DFT results

compound  space group  system  theory  remark  volume per atom [A^3/atom]  expt.
ordered Cd0.4Zn0.6Se0.8Te0.2  #44  (001) plane strained biaxially by +3%  PET-OMAD-S+D3(BJ) (machine-learned potential)  -  25.2  -
La2RuAlO6  #225  -  PBEsol+U  -  11.3  -
CuSc  #63  -  PET-MAD-S 1.6 (machine-learned potential)  -  17.7  CuSc (Pm-3m): volume 17.26 Å³/atom (diffraction)
CdMnSeTe  #160  uniaxially strained by -1% along [0001]  DFT-LDA  not the ground state  28.1  -
TiNbRu2  #225  pressure: 5 GPa  DFT (PBEsol)  -  14.5  -
ordered Sr0.875Ca0.125TiO3  #221  (111) plane strained biaxially by -0.5%  rigid-ion Morse (force field)  -  11.9  -
Rb2LiV3F12  #166  -  PBE+U  -  16.1  -
ordered TiPtGe0.5Si0.5  #115  (001) plane strained biaxially by +1.5%  DFT-LDA  -  16.8  -
MoN  #186  -  DFT (PBEsol)  -  11.5  -
Ba2ScTaO6  #123  (110) plane strained biaxially by +0.5%  PET-OMat-S (machine-learned potential)  -  14.5  -
rh-In2O3  -  (0001) plane strained biaxially by -1%  DFT (PBEsol)  -  12.6  unstrained In2O3 (R-3c): volume 12.61 Å³/atom (diffraction)
YInAl2O6  R32  -  MACE-MPA-0 (machine-learned potential)  -  10.4  -
Cu3NiAl4  R3  -  PET-OMat-S (machine-learned potential)  -  13.2  -
Al3InN4  Amm2  Ima2 order  DFT (PBE)  -  11.9  -
4H-Ge  P63/mmc  +3% biaxial strain in the (10-10) plane  PET-MAD-S 1.6 (machine-learned potential)  -  24.1  unstrained Ge (Fd-3m): volume 22.64 Å³/atom (298 K, diffraction)
Na2LiFe6F18  #150  -  PBE+U  -  12.2  -
NiSi  #59  uniaxially strained by -0.75% along [100]  TPSS  -  11.3  unstrained NiSi (Pnma): volume 12.10 Å³/atom (diffraction)
ordered In0.5Al0.5N  #156  (0001) plane strained biaxially by -1%  revPBE  -  13.4  -
tetradymite-type Sb2SeTe2  -  (0001) plane strained biaxially by -2%  DFT-LDA  -  29.0  unstrained Sb2SeTe2 (R-3m): volume 30.32 Å³/atom (302 K, diffraction)
PtPd2NiSi4  #6  -  DFT (PBE)  -  14.5  -
ordered Rb0.5Li0.5TaO3  #160  -  DFT (PBEsol)  -  12.8  -
ordered Sn0.5Ge0.5Se0.5Te0.5  #31  (010) plane strained biaxially by +3%  rev-vdW-DF2  -  29.0  -
NiSi2  #225  -  GFN1-xTB (tight binding)  -  15.0  volume 13.17 Å³/atom (diffraction)
Fe2Co3  #139  -  EAM (force field)  -  11.3  -
hcp Na  -  -  DFT (PBE)  -  37.1  volume 37.81 Å³/atom (5 K, diffraction)
ordered Sn0.5Ge0.125Si0.375  #25  (010) plane strained biaxially by +1.2%  DFT (PBE)  -  28.8  -
Sn3PbO4  Cm  -  rev-vdW-DF2  -  18.2  -
ordered Sn0.5Ge0.5  #164  -  DFT (r2SCAN)  -  29.0  -
RbMnBi  #129  -  DFT (PBE)  -  33.8  -
SnO2  P42/nmc  -  DFT (r2SCAN)  -  11.4  SnO2 (P42/mnm): volume 11.92 Å³/atom (diffraction)
Au3In4Sn2  P-3m1  +0.75% uniaxial strain along [0001]  DFT (PBEsol)  -  23.8  -
ε-FeSi  P213  -  MACE-MPA-0 (machine-learned potential)  -  10.7  -